{"formula": "orthorhombic SrSCl", "sg": "Immm", "xc": "r2SCAN", "net spin moment [μB/atom]": 0.00}
{"formula": "cubic Laves phase Rh2Ho", "case": "(311) face", "xc": "r2SCAN", "work function φ [eV]": 3.86}
{"formula": "hexagonal MoZnN2", "sg": "P63mc", "xc": "r2SCAN", "bulk elastic modulus [GPa]": 256}
{"formula": "triclinic OsGa20Sc11O48", "sg": "P1", "xc": "r2SCAN", "theoretical electronic band gap [eV]": 1.61}
{"formula": "monoclinic Zr3Y2Si4", "sg": "P21/c", "xc": "r2SCAN", "bulk elastic modulus [GPa]": 115}
{"formula": "monoclinic Ti4K2O9", "sg": "C2/m", "xc": "TASK", "theoretical direct–fundamental bandgap difference (TASK) [eV]": 0.07}
{"formula": "hexagonal Ga3Hf10Sb3", "sg": "P-62m", "case": "(0001) face", "xc": "RPBE", "RPBE adsorption energy of H [eV]": -1.36}
{"formula": "triclinic Pb7Rb24AsF48", "sg": "P1", "xc": "r2SCAN", "formation energy per atom [eV atom⁻¹]": -2.69}
{"formula": "monoclinic CdAg2SiTe3Se", "sg": "Cm", "xc": "r2SCAN", "electronic contribution to the dielectric constant from r2SCAN": 8.81}
{"formula": "tetragonal ordered Ta0.625Nb0.375", "sg": "P4/mmm", "case": "(210) face", "xc": "r2SCAN", "surface energy per unit area [J m-2]": 2.60}
{"formula": "tetragonal AlCd2AgTe4", "sg": "I-42m", "xc": "r2SCAN", "density [g/cm3]": 5.48, "formation energy ΔE_cp relative to the most competing phases [meV/atom]": 1, "E_coh [eV atom⁻¹]": 2.71}
{"formula": "orthorhombic InCu", "sg": "Pnma", "xc": "r2SCAN", "formation energy per atom [eV atom⁻¹]": 0.01}
{"formula": "Bi5O4F7", "sg": "Aea2", "xc": "r2SCAN", "net spin moment [μB/atom]": 0.00}
{"formula": "perovskite ScGdO3", "xc": "an estimate of Ce³⁺'s light (PBEsol ΔSCF and a learned potential's force constants)", "estimated Ce³⁺ Stokes shift [eV]": 0.47, "estimated FWHM of each of the two Ce³⁺ emission bands at room temperature [meV]": 275}
{"formula": "cubic Pd3Zr", "sg": "Pm-3m", "case": "(221) face", "xc": "r2SCAN", "surface energy per unit area [J m-2]": 1.86}
{"formula": "TbH2Br", "sg": "R-3m", "xc": "r2SCAN", "electron band mass [m_0]": 0.80}
{"formula": "alpha-GdB3O6", "xc": "an estimate of Ce³⁺'s light (PBEsol ΔSCF and a learned potential's force constants, scaled to measurement)", "estimated Ce³⁺ 5d→4f emission energy [eV]": 4.35}
{"formula": "monoclinic Li2Mn2P3O12", "sg": "P21/c", "xc": "r2SCAN+U", "formation energy per atom [eV atom⁻¹]": -2.37}
{"formula": "Tl2CO3", "sg": "C2/m", "xc": "r2SCAN+rVV10", "density [g/cm3]": 7.60, "E_coh [eV atom⁻¹]": 4.74, "measured": "density 7.23 g/cm³ (298 K, X-ray diffraction)"}
{"formula": "ZnInGaO4", "sg": "R3m", "xc": "G0W0 from r2SCAN (with r2SCAN's spin-orbit coupling added)", "theoretical minimum direct band gap (G0W0+SOC) [eV]": 3.46, "theoretical difference between the direct and fundamental band gaps (G0W0+SOC) [eV]": 0.00}
{"formula": "rhombohedral ScSbTe3", "sg": "R3m", "case": "(11-20) face", "xc": "r2SCAN+rVV10", "surface energy per unit area [J m-2]": 0.64}
{"formula": "orthorhombic TiZr2O6", "sg": "Pbcn", "xc": "r2SCAN+rVV10", "net spin moment [μB/atom]": 0.00}
{"formula": "monoclinic La2CaTe4", "sg": "P2/m", "xc": "the study of doping limits (r2SCAN+rVV10, against HSE06's band edges)", "p-type dopability limit above the valence band edge [eV]": 0.87, "n-type doping limit below the conduction band minimum [eV]": -0.48}
{"formula": "triclinic TcCd7Ag16Si8O32", "sg": "P1", "xc": "r2SCAN", "density [g/cm3]": 6.47, "formation energy ΔE_cp relative to the most competing phases [meV/atom]": 127, "E_coh [eV atom⁻¹]": 4.40}
{"formula": "CaLaMgTaO6", "sg": "Pc", "xc": "r2SCAN", "formation energy per atom [eV atom⁻¹]": -3.40}
{"formula": "monoclinic Co4Gd2Sr2Ba4O15", "sg": "Cc", "xc": "r2SCAN+U", "remark": "the magnetic order is undecided", "largest atomic magnetic moment [μ_B]": 6.86, "volume magnetization μ_0M [T]": 0.18}
{"formula": "triclinic SnCdAg2Te3S", "sg": "P1", "xc": "r2SCAN+rVV10", "net spin moment [μB/atom]": 0.00}
{"formula": "rhombohedral Ag3NSeO3", "sg": "R3c", "xc": "HSE06", "theoretical electronic band gap [eV]": 2.04}
{"formula": "orthorhombic HfSr2S4", "sg": "Pbca", "xc": "HSE06 with spin-orbit coupling", "theoretical electronic band gap [eV]": 2.39}
{"formula": "hexagonal Pt5Ac3", "sg": "P-62m", "xc": "r2SCAN", "mean atomic volume [Å³ per atom]": 24.2}
{"formula": "orthorhombic Hf24LiSi15", "sg": "Imm2", "xc": "r2SCAN", "formation energy per atom [eV atom⁻¹]": -0.77}
{"formula": "Ba3VO5", "sg": "P4/ncc", "xc": "r2SCAN+U", "remark": "the magnetic order is undecided", "net spin moment [μB/atom]": 0.00}